Computed values

Crystal; Symmetry; Case; experiment; Functional; Remark; Result
NaPt3B; P6/mmm; -; a = 5.547, c = 5.504 Å (diffraction); PBEsol; -; "cell length a 5.532 angstrom; c 5.511 angstrom; crystal density 14.07 g/cc; mean nearest-neighbour distance 2.265 angstrom"
ilmenite nickel(II) titanate; -; under uniaxial strain of -2.4% in the [1-100] direction; "unstrained NiTiO3 (R-3): density 5.08 g/cm³; unstrained NiTiO3 (ilmenite, R-3): a = 5.044, c = 13.819 Å"; PBE; -; "cell length a 4.988 angstrom; c 13.91 angstrom; crystal density 5.053 g/cc; mean nearest-neighbour distance 1.909 angstrom; shortest center-to-vertex distance in the Ni coordination polyhedron 2.036 angstrom; longest center-to-vertex distance in the Ni coordination polyhedron 2.100 angstrom"
trigonal ordered Cd0.5Hg0.5Te; #156; biaxially strained by +0.5% in the (0001) plane; -; PBEsol; -; "cell length a 4.619 angstrom; c 7.504 angstrom; crystal density 6.805 g/cc; mean nearest-neighbour distance 2.823 angstrom; shortest center-to-vertex distance in the Cd coordination polyhedron 2.820 angstrom; longest center-to-vertex distance in the Cd coordination polyhedron 2.825 angstrom"
hexagonal InGaSSe; #187; biaxially strained by -1.5% in the (0001) plane; -; PBE+D3(BJ); -; "cell length a 3.751 angstrom; c 16.27 angstrom; crystal density 4.951 g/cc; mean nearest-neighbour distance 2.495 angstrom; shortest center-to-vertex distance in the In coordination polyhedron 2.601 angstrom; longest center-to-vertex distance in the In coordination polyhedron 2.775 angstrom"
alpha-manganese(II) sulfide; #225; -; a = 5.221 Å (rock salt, 299 K), density 4 g/cm³ (green form); PBE; not the ground state; "cell length a 5.107 angstrom; crystal density 4.337 g/cc; mean nearest-neighbour distance 2.554 angstrom"
cubic BaSeO4 (barium selenate); #216; at 7.5 gigapascals; -; PBEsol; -; "cell length a 7.287 angstrom; crystal density 4.812 g/cc; mean nearest-neighbour distance 1.873 angstrom; shortest center-to-vertex distance in the Ba coordination polyhedron 3.010 angstrom; longest center-to-vertex distance in the Ba coordination polyhedron 3.010 angstrom; ΔV/V -11.21 %"
hexagonal AgCu4In intermetallic; #187; -; -; PBEsol; -; "cell length a 4.333 angstrom; c 5.185 angstrom; crystal density 9.392 g/cc; mean nearest-neighbour distance 2.519 angstrom"
rhombohedral CdB2ZrO6; #148; -; -; PBE; -; "cell length a 4.960 angstrom; c 15.98 angstrom; crystal density 4.701 g/cc; mean nearest-neighbour distance 1.558 angstrom"
hexagonal MoCoCdAl9 intermetallic; #187; -; -; PBE; doubtful; "cell length a 8.707 angstrom; c 3.031 angstrom; crystal density 4.256 g/cc; mean nearest-neighbour distance 2.612 angstrom"
trigonal magnesium aluminum hafnium oxide (MgAl2HfO6); #164; -; -; r²SCAN; -; "cell length a 3.274 angstrom; c 11.30 angstrom; crystal density 5.582 g/cc; mean nearest-neighbour distance 1.895 angstrom"
Al2NP; R3m; -; -; PBEsol; -; "cell length a 3.447 angstrom; c 17.43 angstrom; crystal density 2.748 g/cc; mean nearest-neighbour distance 2.027 angstrom"
tetragonal lead cadmium hydride (PbCdH4); #123; -; -; PBE; -; "cell length a 3.756 angstrom; c 5.369 angstrom; crystal density 7.094 g/cc; mean nearest-neighbour distance 2.273 angstrom"
TaNbC2; P-6m2; -; -; PBE; -; "cell length a 3.056 angstrom; c 5.752 angstrom; crystal density 10.63 g/cc; mean nearest-neighbour distance 2.274 angstrom; shortest center-to-vertex distance in the C coordination polyhedron 2.272 angstrom; longest center-to-vertex distance in the C coordination polyhedron 2.280 angstrom"
PbGe; F-43m; -; -; PBE; -; "cell length a 6.451 angstrom; crystal density 6.922 g/cc; mean nearest-neighbour distance 2.793 angstrom"
orthorhombic niobium tungsten selenide (NbW3Se8); #25; under uniaxial strain of +3.6% in the [100] direction; -; PBE+D3(BJ); -; "cell length a 3.436 angstrom; b 12.60 angstrom; c 5.700 angstrom; crystal density 8.589 g/cc; mean nearest-neighbour distance 2.539 angstrom; shortest center-to-vertex distance in the Nb coordination polyhedron 2.577 angstrom"
rhombohedral Mg2AsI; #160; under uniaxial strain of +3% in the [11-20] direction; -; PBEsol; -; "cell length a 4.396 angstrom; c 22.04 angstrom; crystal density 3.308 g/cc; mean nearest-neighbour distance 2.609 angstrom; shortest center-to-vertex distance in the I coordination polyhedron 2.932 angstrom; longest center-to-vertex distance in the I coordination polyhedron 3.294 angstrom"